Computed values

| formula | symmetry | system | method | result | measured |
|---|---|---|---|---|---|
| ZrS2 (zirconium disulphide) | P6_3mc, #186 | - | HSE06+D3 | computed E_g^dir 2.574 eV | - |
| Al7As2Sb5 | R3m, #160 | -1% uniaxial deformation along [11-20] | HSE06 | computed E_g^dir 1.089 eV; strain energy E_s 0.808 meV/atom; σ (uniaxial, tension positive) -0.947 GPa | - |
| Al2Se2ClBr | Cm, #8 | lattice parameters set to Al2Te2ClBr values | HSE06+D3 | computed E_g^dir 3.938 eV | - |
| GaAl2N3 | Immm | - | evGW0@r2SCAN | computed E_g^dir 4.685 eV | GaAl2N3 (alloy, P63mc): band gap = 4.87 eV (film, optical transmittance and reflectance) |